## MoS2, sheet
GGA-PBE results
ionization energy: 5.92 eV

## Au2ZnSnO4 (gold zinc tin oxide) (P-3m1, no. 164)
DFT-LDA results
remark: doubtful
mean distance to the nearest neighbour: 2.042 Å
lattice constant c: 12.40 Å

## FeCoNi2B4 (iron cobalt nickel boride) (Pmm2, no. 25), Pmm2 atomic arrangement with 60% mixed pairs
LDA (VWN) results
net magnetic moment: 0.13 μB/atom

## silver monofluoride (Fm-3m, no. 225), fixed NaF cell
GGA-PBEsol results
mean distance to the nearest neighbour: 2.311 Å
mean distance from the Ag site to its 6 nearest neighbours: 2.311 Å

## arsenic(III) selenide (C2/m, no. 12)
PET-OMat-S+D3(BJ) (machine-learned potential) results
volume: 23.2 Å³/atom
expt.: volume 23.13 Å³/atom (diffraction)

## CaGa2P2 (calcium gallium phosphide) (P63/mmc, no. 194)
HSE06@PBE results
theoretical smallest direct gap: 1.350 eV

## Heusler TmAu2In (Fm-3m)
MACE-MPA-0 (machine-learned potential) results
longitudinal speed of sound in a polycrystal: 3.077 km/s
transverse speed of sound in a polycrystal: 1.456 km/s
elastic Debye temperature: 176.8 K

## Pb7S4Se3 (R-3m, no. 166)
SevenNet-0 (machine-learned potential) results
bulk modulus: 46 GPa

## Ga4TeSe3 (P3m1, no. 156)
PBE+D3(BJ) results
bulk modulus: 30 GPa

## Ta-Ru-Ag compound TaRu2Ag (Fm-3m, no. 225)
GGA-PBEsol results
density of states within about 0.2 eV of the Fermi level: 1.312 states/eV per atom
mean Fermi velocity: 3.043 10⁵ m/s

## Ti4V3N7 (titanium vanadium nitride) (C2/m, no. 12), +1% axial strain in the [100] direction
DFT-LDA results
density of states within about 0.4 eV of the Fermi level: 0.500 states/eV per atom
energy relative to the unstrained cell: 1.272 meV/atom
uniaxial stress, positive in tension: 4.228 GPa

## Zr4CdAlC2 (P-6m2), +0.75% biaxial strain in the (0001) plane
PET-OMAD-S (machine-learned potential) results
volume: 17.6 Å³/atom

## Ti4AlN3 (titanium aluminum nitride) (P63/mmc, no. 194), +1.2% axial strain in the [11-20] direction
GGA-PBE results
lattice constant c: 23.40 Å
density: 4.713 g/cm³
mean distance to the nearest neighbour: 2.183 Å
shortest distance from Al to its first shell of neighbours: 2.837 Å
longest distance from Al to its first shell of neighbours: 3.031 Å
mean transverse strain: -0.256 %
expt.: unstrained Ti4AlN3 (413 MAX phase, P63/mmc): a = 2.988, c = 23.372 Å, density 4.7 g/cm³

## MgNi6O8 (magnesium nickel oxide) (P-1, no. 2)
PBE+U results
net magnetic moment: 0.40 μB/atom

## Sc2InN3 (scandium indium nitride) (P-3m1, no. 164), P = 3 GPa
GGA-PBE results
lattice constant a: 3.238 Å
lattice constant c: 7.827 Å
density: 5.764 g/cm³
mean distance to the nearest neighbour: 2.262 Å

## BaSrRu2O6 (Imm2)
DFT-LDA results
remark: without LO-TO splitting
highest zone-center phonon frequency: 673 cm-1

## In2GaAlO6 (Cm), -2.4% biaxial strain in the (100) plane
GGA-PBEsol results
remark: doubtful
hole mass (harmonic mean over directions): 1.649 m_e

## BaH2 (Pnma)
GGA-PBEsol results
volume: 17.8 Å³/atom
expt.: volume 18.54 Å³/atom (diffraction)

## Ge3Si3N8 (P-6, no. 174)
MS2 results
mean electron effective mass: 0.34 m_e

## Ge3C (R3m, no. 160), P = 4 GPa
GFN1-xTB (tight binding) results
density of states at the Fermi level: 0.114 states/eV per atom

## tantalum monocarbide (F-43m, no. 216)
GGA-PBEsol results
bulk modulus: 238 GPa
expt.: TaC (Fm-3m): bulk modulus 330 GPa

## Ba2Mn3As2O2 (I-4m2, no. 119), -3% axial strain in the [110] direction
r2SCAN meta-GGA results
net magnetic moment: 0.48 μB/atom

## ScB3N4 (P-6m2, no. 187)
DFT-LDA results
density of states within about 0.2 eV of the Fermi level: 0.256 states/eV per atom

## In6TeSSe4, isolated sheet
PBE+rVV10L results
remark: doubtful
electron affinity: 4.35 eV